Calculated properties

1. NbCl5 (#14): optB88-vdW V/N 27.1 Å^3/atom; vs expt.: volume 26.72 Å³/atom (diffraction)
2. ordered Ta0.25Nb0.75N (#187), +1.5% biaxial strain parallel to (0001), zero out-of-plane strain: PBE strain energy per atom 11.38 meV atom⁻¹, ⟨σ_∥⟩ (tension positive) 10.93 GPa
3. CdAl3 (#187): r2SCAN (remark: without LO-TO splitting) highest-frequency Γ mode without LO–TO splitting 321 cm^-1
4. Ta3W2C5 (#166), [1-100], [11-20] shear strain component = +1.8%: PBEsol density of states within about 0.2 eV of the Fermi energy 0.329 states/eV per atom, strain energy per atom 2.417 meV atom⁻¹, τ 4.031 GPa